Computed values

HSE06 gives LaAuGa in Imm2 a calculated E_gap of 0.00 eV. Measurements on unstrained BiCuSeO (P4/nmm) find a band gap of 0.82 eV (powder, infrared diffuse reflectance). PBEsol predicts that BiCuSeO in P4/nmm, #129 (ε_biax = +0.75% in the (001) plane) has a calculated E_gap of 0.20 eV. HSEsol gives TiZn₂Si in P4/mmm, #123 a calculated E_gap of 0.00 eV. B1WC gives Al₂B₃N₅ in Imm2, #44 (ε_biax = -1% in the (001) plane) a calculated E_gap of 4.25 eV. HSE06 gives SrMg₂Bi₂ in I4/mmm, #139 (ε_biax = -2% in the (001) plane) a calculated E_gap of 0.58 eV. B3PW91 gives NaAlS₂ in I4̄m2, #119 a calculated E_gap of 3.94 eV. rVV10 gives WOF3 in Cmcm (+2.4% biaxial strain in the (100) plane, other dimensions held) a calculated E_gap of 0.00 eV. HSE06 predicts that MgCd4Hg3Se8 in P3m1 (on the lattice of MgCd4Hg3S8) has a calculated E_gap of 1.00 eV. GAM gives Ga2SeS in R3m a calculated E_gap of 1.61 eV. HSE06+D3 gives HHgCl3 in P-1 a calculated E_gap of 4.59 eV. r2SCAN gives La₃GdY₄Bi₄ in C2/m, #12 a calculated E_gap of 0.00 eV. HSE12s gives cubic perovskite strontium nickelate a calculated E_gap of 0.00 eV. HSE06 predicts that WMoIrCo in Pmmm, #47 (same cell size and shape as WMoIrPt) has a calculated E_gap of 0.00 eV. Measurements on GaN (2H, P63mc) find a band gap of 3.4 eV. HSE06 predicts that rock salt gallium(III) nitride has a calculated E_gap of 1.94 eV. As measured, unstrained TiSe2 (1T, normal state (1x1x1), P-3m1) has a band gap of 0.08 eV (300 K, ARPES). rVV10 predicts that titanium diselenide in P6₃mc, #186 (ε_biax = -0.8% in the (0001) plane) has a calculated E_gap of 0.00 eV. HISS gives ordered Sn₀.₆Si₀.₃Ge₀.₁ in R3m, #160 a calculated E_gap of 0.45 eV.